First-principles data

At the PET-OMat-S (machine-learned potential) level, the V$_2$Ti$_2$C$_3$ (010) surface (space group C2/m, no. 12) (7.5 Å thin film) shows a surface energy per unit area of 3.1 J m-2.

According to optPBE-vdW, the ordered Mg$_{0.5}$Hg$_{0.5}$I (11$\bar{2}$0) surface (space group R$\bar{3}$m, no. 166) (8.2 Å thin film) (remark: doubtful: it includes the strain energy of another functional's geometry) has a surface energy per unit area of 0.2 J m-2.

According to r²SCAN, Ga$_3$BAs$_4$ (space group P1, no. 1) has a unit cell dimension a of 3.843 Å, a unit-cell parameter b of 6.666 Å and a unit-cell edge length c of 6.704 Å.

At the LDA level, the (101) surface of ScMo2Al4 (space group I4/mmm) (12.3 Å film) shows a workfunction of 4.7 eV.

According to PBEsol, the Rb$_2$PBr$_5$ (100) surface (space group I4mm, no. 107) (15.4 Å thin film) has an ionization potential of 5.8 eV.

According to HSE06, RuMnLaP$_2$ (space group I$\bar{4}$m2, no. 119) has a near-Fermi-level density of states (DOS, window half-width ≈ 0.4 eV) of 0.446 states/eV per atom.

When V2AlC (P63/mmc) is measured, the formation enthalpy is -188 kJ/mol (give or take 0.037, at 298 K, from a reaction's equilibrium temperature). According to PBEsol, vanadium aluminum carbide (V$_2$AlC) (space group R3m, no. 160) has an E$_{form}$ of -0.6 eV/atom.

At the PBEsol+SOC level, CuNi$_4$ (space group C2/m, no. 12) shows a calculated energy gap of 0.0 eV.

At the r²SCAN level, Ni$_4$Co$_2$PdPt$_5$ (space group Imm2, no. 44) shows a spin polarisation of the electronic states near the Fermi level of -62.05 % and a maximum site-projected spin moment of 2.205 μB.

At the HSE06 level, the ordered Ba$_{0.75}$Ca$_{0.25}$ (11$\bar{2}$0) surface (space group P$\bar{6}$m2, no. 187) (4.2 Å thin film) (remark: doubtful: it includes the strain energy of another functional's geometry) shows a surface energy per unit area of 0.3 J m-2.

At the PBEsol level, niobium-site rhenium (5-fold site) in γ-Nb$_4$N$_3$ (substitution level 1/20) shows a substitutional energy of 2.9 eV.

At the rVV10 level, bismuth-site arsenic (site 2 of 2) in Bi$_2$SbSe$_3$ (space group P$\bar{3}$m1, no. 164) (substitution level 1/12) shows a substitutional energy of 0.8 eV.

At the PBEsol level, aluminum-site indium (site 2 of 3) in Al$_4$Ag$_3$AuSr$_2$ (space group C222, no. 21) (substitution level 1/12) shows a near-Fermi-level density of states (DOS, window half-width ≈ 0.4 eV) of 0.479 states/eV per atom.

According to WC, niobium-site lutetium (next to 5 Au and 9 Nb) in Au$_2$Nb$_3$ (space group I4/mmm, no. 139) (substitution level 1/15) has a near-Fermi-level density of states (DOS, window half-width ≈ 0.4 eV) of 0.704 states/eV per atom.

According to HSE06, copper-site silver in CuYbSb (space group P6$_3$/mmc, no. 194) (substitution level 1/8) (remark: doubtful: it includes the strain energy of another functional's geometry) has a substitutional energy of 0.2 eV.

At the HSE06 level, the LuLiSTe (11$\bar{2}$0) surface (space group P3m1, no. 156) (6.1 Å thin film) shows a surface energy per unit area of 0.6 J m-2.

According to DD-RSH-CAM, a neutral oxygen vacancy defect (site 2 of 3) in ZrY$_2$MgO$_6$ (space group P2$_1$/c, no. 14) (40-atom supercell) has a calculated largest E$_g$ near the Fermi energy of 4.136 eV and a calculated occupied-unoccupied gap of 3.151 eV.

At the r²SCAN level, the Ag$_2$Zr (100) surface (space group I4/mmm, no. 139) (7.0 Å thin film) shows a ⟨d$_{NN}$⟩ of 2.850 Å, a slab thickness between the outermost nuclei of 5.218 Å and a separation of the closest pair of atoms of 2.839 Å.

At the LDA level, the Hg$_2$Rb$_4$O (110) surface (space group C2/m, no. 12) (4.1 Å thin film) shows a near-Fermi-level density of states (DOS, window half-width ≈ 0.2 eV) of 0.625 states/eV per atom.

According to PET-OMat-S (machine-learned potential), NiBa$_2$P (space group R3m, no. 160) has a C$_{11}$ of 51.52 GPa, a C$_{12}$ of 9.38 GPa, a C$_{13}$ of -0.14 GPa, a C$_{33}$ of -0.02 GPa and a C$_{44}$ of -0.04 GPa.

At the TPSS level, a sheet of In2S3 (space group Cm) (2 layers) shows an orientationally averaged effective hole mass (harmonic average) of 0.794 mₑ.

At the r²SCAN level, CuNiCoSi (space group F$\bar{4}$3m, no. 216) shows a near-Fermi-level density of states (DOS, window half-width ≈ 0.4 eV) of 0.512 states/eV per atom and a spin polarisation of the electronic states near the Fermi level of -17.93 %.

According to PBEsol, a neutral platinum vacancy defect (site 2 of 2) in Pt$_4$RhTa$_5$ (space group P4/mmm, no. 123) (40-atom supercell) has a near-Fermi-level density of states (DOS, window half-width ≈ 0.4 eV) of 0.671 states/eV per atom.

At the HSE06 level, FeNiGa2 (space group P4/mmm) shows a near-Fermi-level density of states (DOS, window half-width ≈ 0.4 eV) of 0.177 states/eV per atom.

According to AM05, In substituting for Hg (9-fold site) in Ca5Hg3 (space group Fmmm) (1 in 12) has a near-Fermi-level density of states (DOS, window half-width ≈ 0.4 eV) of 0.870 states/eV per atom.

According to HSE06, Ni$_8$Hf (space group I4/mmm, no. 139) has a net magnetic moment μ of 0.5 μB per atom.

According to HSEsol, the (101) surface of BaMn2Bi2 (space group I4/mmm) (4.3 Å film) (remark: not the ground state) has a near-Fermi-level density of states (DOS, window half-width ≈ 0.2 eV) of 0.371 states/eV per atom, a spin polarisation of the electronic states near the Fermi level of -74.10 % and a maximum site-projected spin moment of 4.519 μB.

At the HSE06 level, a neutral gallium vacancy defect (next to 1 As and 3 Sb) in ordered In$_{0.2}$Ga$_{0.8}$As$_{0.2}$Sb$_{0.8}$ (space group Cm, no. 8) (30-atom supercell, referenced to the pure elements) (remark: doubtful: it includes the strain energy of another functional's geometry) shows a ΔE$_f$ of 3.2 eV.

At the HSE12s level, a (100) surface slab of PdLa$_2$Ca (around 11 Å in thickness, indices relative to the ordered structure's axes, outermost Ca exchanged for Ba) shows a workfunction of 2.5 eV.

At the r2SCAN+SOC level, V2Ir3Zn (space group P4/mmm) shows an E$_{form}$ of -0.5 eV/atom.

According to PBEsol, the In$_2$CuSe$_3$Cl (010) surface (space group Cm, no. 8) (10.2 Å thin film) has a surface energy per unit area of 0.4 J m-2.

At the r²SCAN level, neutral manganese on the antimony site in rosiaite-type manganese antimonate (27-atom supercell, referenced to the pure elements) (remark: doubtful) shows a ΔE$_f$ of -0.5 eV.